Q: What does r2SCAN give for NaLiMnF₄ (P4₁22, tetragonal)?
A: The largest spin moment on one atom is 4.610 μB.

Q: What does r2SCAN give for Hg₆SSe₅ (R3, rhombohedral)?
A: The bulk modulus is 50 GPa.

Task: estimate the PBE+D3(BJ) result for MgCl₂ (Pmma, orthorhombic).
Answer: density 2.323 g/cm³, mean distance to the nearest neighbour 2.450 Å, lattice constant a 6.211 Å, lattice constant b 3.591 Å, lattice constant c 6.102 Å and shortest distance from Mg to another atom 2.364 Å
In experiments on MgCl2 (rhombohedral, R-3m), the density is 2.32 g/cm³.

Q: What does optB88-vdW give for SiSSe (P3m1, trigonal) (cell parameters taken from GeSSe)?
A: The mean electron mass is 0.37 electron masses.

Q: What does PBE give for a sheet of PdTa2S4Se2?
A: The work function is 5.50 eV.

Task: estimate the WC result for Fe3Si (Fm-3m) (at 5 GPa).
Answer: net moment 1.17 μB per atom
Experiment gives Fe3Si (Fm-3m) at ambient pressure a net moment of 1.2 μB/atom (roughly).

Q: What does LDA give for PtTe (R3̄m, rhombohedral) (-1% equibiaxial strain in (0001))?
A: The density of states within about 0.2 eV of the Fermi level is 0.488 states/eV per atom and the mean Fermi velocity is 8.023 10⁵ m/s.

Task: estimate the RPBE result for InGa₃Al₂N₆ (Cm, monoclinic) (uniaxial [010] strain of +1%).
Answer: hole mass (harmonic mean over directions) 0.625 m_e

Task: estimate the LDA result for a two-dimensional structure of Ge₄SSeTe₂ (biaxial in-plane strain ε = +1%).
Answer: mean electron mass 0.17 electron masses

Task: estimate the LDA result for TiNbB2 (P4/mmm).
Answer: density of states within about 0.2 eV of the Fermi level 0.343 states/eV per atom and mean Fermi velocity 6.827 10⁵ m/s

Q: What does PBEsol give for SnGeTe₂ (R3̄m, rhombohedral) (-1% equibiaxial strain in (112̄0))?
A: The energy relative to the unstrained cell is 2.046 meV/atom and the mean in-plane stress, positive in tension is -1.156 GPa.

Task: estimate the PBE result for HfTiNbN₃ (Cmmm, orthorhombic) (remark: doubtful: it includes the strain energy of another functional's geometry).
Answer: energy relative to the I4mm order 9.443 meV/atom

Task: estimate the GFN1-xTB (tight binding) result for GaN (P6̄m2, hexagonal).
Answer: energy relative to the wurtzite structure 588.8 meV/atom

Q: What does PET-OMat-S (machine-learned potential) give for Ca₃AsSb (Pm3̄m, cubic) (uniaxial [110] strain of +1.2%)?
A: The volume is 33.4 Å³ per atom.

Q: What does PBEsol give for PdNi (R3̄m, rhombohedral)?
A: The volume is 12.7 Å³ per atom.

Task: estimate the HSE06 result for CuPt-ordered InGaAs₂ (R3m, rhombohedral) (-0.5% equibiaxial strain in (0001)).
Answer: calculated band gap 0.23 eV
When Ga0.5In0.5As (alloy) is measured, the band gap is 0.8 eV (polycrystal, 100 K, direct, n = 5e16 to 2.5e18 cm-3, photoconductivity).